Simulation summary

SevenNet-l3i5 (machine-learned potential) gives Sn2Mg2S3Se (space group Cm, No. 8) (remark: without LO-TO splitting) a highest Γ-point phonon frequency of 300 cm^-1.
SevenNet-l3i5+D3(BJ) (machine-learned potential) gives In2LuScO6 (space group I-42m, No. 121) (remark: without LO-TO splitting) a highest Γ-point phonon frequency of 901 cm^-1.
MACE-MPA-0 (machine-learned potential) gives Sn6O (space group P-31c, No. 163) (remark: without LO-TO splitting) a highest Γ-point phonon frequency of 112 cm^-1.
DFT-PBE predicts that CdK4P2 (space group R-3m, No. 166) (remark: without LO-TO splitting) has a highest Γ-point phonon frequency of 327 cm^-1. Experiment gives CdK4P2 (R-3m) a highest zone-centre phonon of 355 cm⁻¹ (powder, far-infrared absorption).
PET-OMAD-S (machine-learned potential) predicts that Nb2Mo4IrPt (space group Pm) (remark: without LO-TO splitting) has a highest Γ-point phonon frequency of 278 cm^-1.
PET-OMAD-S (machine-learned potential) predicts that WSeO6 (space group P4/mmm, No. 123) (remark: without LO-TO splitting) has a highest Γ-point phonon frequency of 784 cm^-1.
PET-OMat-S (machine-learned potential) predicts that Ga2AlN3 (space group Imm2, No. 44) (+1.5% biaxial strain parallel to (001), zero out-of-plane strain) (remark: without LO-TO splitting) has a highest Γ-point phonon frequency of 657 cm^-1.
PBE+D3(BJ) predicts that Sb2Se2Te (space group R3m) (-2% biaxial strain in the (0001) plane) (remark: without LO-TO splitting) has a highest Γ-point phonon frequency of 198 cm^-1.